First-principles data

Compound & Symmetry & Case & Theory & Remark & Result & measured \\
\hline
Cd₅Sr & No. 191 & - & DFT (r2SCAN) & - & average volume per atom 25.7 Å³/atom & - \\
Ca2PbCl6 & C2/m & on the lattice of Ca2PbBr6 & rVV10 & - & lowest zone-centre optic mode frequency (negative when imaginary) 15.34 1/cm & - \\
AlScY₂O₆ & No. 12 & - & r2SCAN+D3(BJ)-ATM & - & hole effective mass (harmonic mean over directions) 1.075 mₑ; highest phonon frequency at q = 0 for the cell used in the calculation 746.3 1/cm & - \\
Ga₂MgSe₃Te & No. 1 & +1.5% strain along [010], no Poisson relaxation & DFT (r2SCAN) & without LO-TO splitting & highest phonon wavenumber at q = 0 (without LO–TO splitting) 271 1/cm & - \\
Mg2Zn3S5 & R3m & +2.25% shear strain between [1-100] and [11-20] & DFT-PBEsol & - & lowest zone-centre optic mode frequency (negative when imaginary) 44.49 1/cm & - \\
RuPdGaAl & F-43m & - & hybrid DFT (HSE06) & - & calculated bandgap energy 0.00 eV & - \\
Al₂In₄NSb₅ & No. 6 & - & DFT (r2SCAN) & - & N(E) within ~0.4 eV of EF 0.142 states/eV per atom & - \\
Cd₄K₂RbCsAs₄ & No. 12 & -1.2% uniaxial deformation along [001] & r2SCAN+D4 & - & calculated bandgap energy 0.16 eV & - \\
AgSc & No. 63 & - & PET-OMAD-S (machine-learned potential) & - & formation enthalpy -0.25 eV atom⁻¹ & AgSc (Pm-3m): formation enthalpy = -52.5 kJ/mol \\
Ti2SSeTe2 & P3m1 & - & r2SCAN+rVV10 & - & incompressibility 32 GPa & - \\
Ni₂PdRu & No. 123 & - & PET-OMat-S (machine-learned potential) & - & elastic modulus C44 124.4 GPa; Poisson's ratio (Hill) 0.326; polycrystalline longitudinal elastic wave velocity vl 5.324 km/s; aggregate shear-wave velocity VS 2.708 km/s; θD from the mean sound velocity 386.8 K & - \\
Sc₂TeS & No. 166 & - & hybrid DFT (HSE06) & - & calculated bandgap energy 0.00 eV & - \\
Ti₂Hf₂Se₃S₅ & No. 1 & - & DFT (LDA) & doubtful: it includes the strain energy of another functional's geometry & mixing energy relative to HfTiS₄ and HfTiSe₄ in the C2/c structure 2.442 meV atom⁻¹ & - \\
Ni₃CrS₄ & No. 215 & - & DFT-PBEsol & - & average volume per atom 16.8 Å³/atom & - \\
antiperovskite Na₃OI & - & - & DFT-PBEsol & - & lowest zone-centre optic mode frequency (negative when imaginary) 100.3 1/cm; mean κ_lat (T = 300 K) 2.107 W m-1 K-1; directionally averaged lattice thermal conductivity at 300 K without isotope scattering 2.108 W m-1 K-1 & - \\
ScLuB₂O₆ & No. 148 & -0.5% uniaxial deformation along [0001] & PET-OMat-S (machine-learned potential) & - & E_strain 0.119 meV atom⁻¹; axial stress under uniaxial loading (tensile positive) -0.686 GPa & - \\
SnGaSb & No. 164 & - & DFT-PBEsol & - & elastic modulus C33 88.91 GPa; elastic modulus C44 22.49 GPa; Poisson's ratio (Hill) 0.278; empirically predicted hardness HV 3.605 GPa; polycrystalline longitudinal elastic wave velocity vl 3.738 km/s; aggregate shear-wave velocity VS 2.074 km/s & - \\
Li₃Cl₂At & No. 44 & - & PET-MAD-S 1.6 (machine-learned potential) & without LO-TO splitting & highest phonon wavenumber at q = 0 (without LO–TO splitting) 379 1/cm & - \\
CsRbCa2Sb2 & P4mm & - & DFT-PBEsol & - & average volume per atom 40.7 Å³/atom & - \\
KClF & No. 139 & - & HSE06+BSE & - & binding energy Eb of the lowest-energy direct exciton 3.532 eV; lowest optically allowed excitonic transition energy 3.699 eV & - \\
Y3Sc3CuSi2 & P-62m & - & PET-MAD-S 1.6 (machine-learned potential) & - & lowest zone-centre optic mode frequency (negative when imaginary) 96.23 1/cm & - \\
ZnCuIr₂ & No. 99 & -1.5% uniaxial deformation along [100] & DFT-PBEsol & - & N(E) within ~0.2 eV of EF 0.671 states/eV per atom; average Fermi velocity 3.737 10⁵ m/s; E_strain 2.587 meV atom⁻¹; axial stress under uniaxial loading (tensile positive) -4.666 GPa & - \\
CuNiMg₂ & No. 225 & - & SCAN+rVV10 & - & formation enthalpy -0.13 eV atom⁻¹ & - \\
BaInFeF6 & P3m1 & - & DFT (r2SCAN) & - & average volume per atom 15.0 Å³/atom & - \\